Computed values

CaPt₂Y, (110)-oriented film, about 10 Å thick (on the ordered crystal's own axes), with Sc for the outermost Ca by HSE06 -> electron work function 3.44 eV
Ag₃Au₂ (010) surface in Immm, 8.2 Å film by r2SCAN -> electron work function 4.44 eV
Al₄Cu₂Fe (11-20) surface in R-3m, 10.2 Å film by r2SCAN -> electron work function 4.61 eV
YCr6Ge6 in P6/mmm, (10-11) surface, 7.7 Å film by r2SCAN (remark: doubtful) -> electron work function 4.54 eV
AlBa₂Pt (11-20) surface in R3m, 4.4 Å film by LDA -> electron work function 2.68 eV
Ti3InS6 in R-3, (11-20) surface, 5.8 Å film by PBEsol -> electron work function 4.69 eV
ordered W₁.₅Mo₁.₅Al (10-10) surface in R32, 10.1 Å film by HSE06 -> electron work function 4.38 eV
Hf2Nb3TiC6 in C2/m, (110) surface, 9.0 Å film by rev-vdW-DF2 -> electron work function 3.72 eV
AgInSr₃ (001) surface in Cmcm, 5.6 Å film by GAM -> electron work function 2.67 eV
MgS₄Y₈ (101) surface in I4/m, 3.7 Å film by PBEsol -> electron work function 3.18 eV
AuPd₄Sn (100) surface in C2/m, 12.5 Å film by r2SCAN -> electron work function 4.41 eV
GaNiPtSc (10-10) surface in P6₃mc, 7.2 Å film by HISS+SOC -> electron work function 4.00 eV
K5AuP2 in R-3m, (11-20) surface, 8.3 Å film by vdW-DF2 -> electron work function 2.14 eV
V2CuGa in P21/m, (010) surface, 9.4 Å film by r2SCAN+SOC -> electron work function 3.94 eV
Cu₆PdPt₅ (001) surface in P2/m, 13.0 Å film by r2SCAN+D3(BJ)-ATM -> electron work function 5.28 eV
CaGe₃ (100) surface in I4/mmm, 7.6 Å film by PBEsol -> electron work function 3.66 eV
Al₄CuNi₂ (11-20) surface in R3m, 5.5 Å film by r2SCAN -> electron work function 4.43 eV
LaRuSi2 in P21/m, (010) surface, 4.1 Å film by vdW-DF2 -> electron work function 3.70 eV
C₃N₂Ti₈ (110) surface in C2/m, 10.2 Å film by LDA -> electron work function 3.20 eV
SrCaAg in C2/m, (010) surface, 8.7 Å film by r2SCAN+D3(BJ) -> electron work function 2.81 eV
Co (0001) surface in P6/mmm, 4.0 Å film by HSE06 (remark: doubtful: the run may have ended in a false, metastable or unconverged electronic or spin state) -> electron work function 5.21 eV; vs experiment: Co (hcp, P63/mmc): work function = 5.1 eV ((0001) face, 300 K, photoemission)
AgCu₇ (100) surface in I4/mmm, 9.1 Å film by PBEsol -> electron work function 4.55 eV
CaMg5Sn6, (010) film, about 14 Å thick ({110} on the underlying tetragonal axes), with Ag for the outermost Mg by WC (remark: doubtful) -> electron work function 4.34 eV
Al₅HfRh₂ (100) surface in I4/mmm, 6.1 Å film by HSE06 -> electron work function 4.54 eV